## orthorhombic magnesium germanium nitride, Ga at the Mg position, 1-in-8 replacement
PBEsol results
calculated maximum bandgap in the neighbourhood of the Fermi energy: 2.399 eV
calculated E_LUMO − E_HOMO: 0.000 eV
experimental value: MgGeN2 (Pna21): band gap 4.28 eV (film, optical transmittance)

## Sr3CoC3N3(0001) surface (P63/m, #176), t_film = 5.3 Å
PBEsol results
electron affinity χ: 1.91 eV

## Cd4TeSe3 (P-43m, #215)
BLYP results
electron effective mass m*: 0.03 m₀

## indium niobate (InNbO4) (Pnc2, #30)
HSE06 results
unit-cell edge length a: 5.193 Å
b: 4.813 Å
length of lattice vector c: 5.802 Å

## Ba3Au (R-3m, #166)
r²SCAN results
formation energy per atom: -0.40 eV/atom

## V2GaC(11-20) surface (R-3m, #166), t_film = 8.7 Å
MS0 results
vacuum work function: 3.88 eV

## Cr3Al4(100) surface (I4/mmm, #139), t_film = 6.0 Å
PBEsol results
remark: doubtful: the cells may be in different spin or electronic states, so their differences needn't come from the stated change
net magnetic moment μ: 0.38 μB/atom

## Ga3Al2N2P3 (I-4m2, #119)
HSE06 results
calculated Eg (direct): 0.806 eV
harmonic mean of the directional hole effective masses: 0.307 m₀

## RuCo6 (R-3)
PBEsol results
density of states N(E) averaged over approximately EF ± 0.2 eV: 1.556 states/eV per atom
spin polarization near the Fermi level: -20.57 %
polycrystalline shear modulus in the Voigt-Reuss-Hill approximation: 123.4 GPa
E_VRH: 312.1 GPa
elastic tensor component C11: 421.1 GPa
elastic tensor component C12: 130.9 GPa

## CaMg5La2(100) surface (I4/mmm, #139), t_film = 12.4 Å
r²SCAN+SOC results
vacuum work function: 3.13 eV

## InGaSSe(100) surface (P2/m, #10), t_film = 14.2 Å
LDA results
vacuum work function: 5.30 eV

## MnCo4Al5(110) surface (P4/mmm, #123), t_film = 4.0 Å
PBEsol+DMFT results
calculated band gap Eg: 0.00 eV